With MACE-MPA-0 (machine-learned potential), we obtain for TiAlRu (Pmmm) (1 + 1 superlattice) a V/N of 14.6 Å^3/atom.
Measurements on NbAs2 (C2/m) find a volume of 18.01 Å³/atom (295 K, diffraction). Calculations on monoclinic NbAs2 (C2/m) with PET-MAD-S 1.6 (machine-learned potential) yield a V/N of 18.4 Å^3/atom.
Calculations on NbWC2 (Pmc21) (2 + 2 superlattice) with PBEsol yield a V/N of 10.8 Å^3/atom.
With PBEsol, we obtain for orthorhombic ZnMg3SeSTe2 (Pmm2) ((1,1) superlattice) a V/N of 27.4 Å^3/atom.